First-principles data

formula  symmetry  case  theory  remark  result  measured
ScSnInC2  P-4m2, tetragonal  -  optB88-vdW  -  formation energy 0.71 eV/atom  -
isoferroplatinum (FePt3)  -  -  PBE  not the ground state  density 17.83 g/cm³; mean distance to the nearest neighbour 2.764 Å; lattice constant a 3.908 Å; mean distance from the Pt site to its 12 nearest neighbours 2.764 Å  density = 18.41 g/cm³ (isoferroplatinum, calculated from X-ray cell), a = 3.866 Å (X-ray powder diffraction)
Pb3ZnO4  P4/mmm  -  rVV10  -  formation energy -1.14 eV/atom  -
B2 ScRu  -  -  r2SCAN  -  density of states within about 0.2 eV of the Fermi level 0.824 states/eV per atom; mean Fermi velocity 5.662 10⁵ m/s  -
GeBiSb3Te7  P3m1  -  rVV10  -  lattice constant a 4.397 Å; lattice constant c 24.05 Å; density 6.351 g/cm³; mean distance to the nearest neighbour 3.084 Å  -
rock salt AgCl  Fm-3m, cubic  under biaxial strain of +2.4% in the (111) plane, other dimensions fixed  PBE+D3(BJ)  -  energy relative to the unstrained cell 7.178 meV/atom; mean in-plane stress, positive in tension 2.141 GPa  -
NiCo2Se4  Fd-3m, cubic  -  r2SCAN  -  density of states within about 0.4 eV of the Fermi level 0.512 states/eV per atom  -
CoPtNi2  R3m, rhombohedral  -  PBE  -  density 12.42 g/cm³; mean distance to the nearest neighbour 2.511 Å; lattice constant a 2.624 Å; lattice constant c 24.98 Å; mean distance from the Pt site to its 12 nearest neighbours 2.648 Å  -